Calculated properties

At the GGA-PBEsol level, InF$_3$ in Fm-3m, cubic shows a mean atomic volume of 9.8 Å^3/atom. In experiments on InF3 (R-3c), the volume is 15.19 Å³/atom (diffraction).
According to LAK, rock-salt TiC in Fm-3m has a density of electronic states g(E) within roughly 0.2 eV on either side of the Fermi level of 0.119 states/eV per atom, an arithmetic mean of the Voigt and Reuss shear moduli of 190.9 GPa, an E$_{Hill}$ of 459.4 GPa, an elastic modulus C$_{11}$ of 535.3 GPa, an elastic modulus C$_{12}$ of 119.1 GPa and an elastic modulus C$_{44}$ of 180.3 GPa. In experiments on it, the shear modulus is 187 GPa (single-crystal shear modulus on the glide plane), the Young's modulus is 450 GPa, the C11 is 514.5 GPa, the C12 is 113 GPa and the C44 is 175 GPa (NaCl structure).